Computed values

With HSE12, we obtain for ZrTaSi [I4/mmm] (+4.5% shear strain between [001] and [100]) a calculated E_g of 0.00 eV.
Calculations on SrTiO3 [No. 167] with TPSS yield a volume of 12.1 Å³ per atom. As measured, SrTiO3 (Pm-3m) has a volume of 11.91 Å³/atom (diffraction).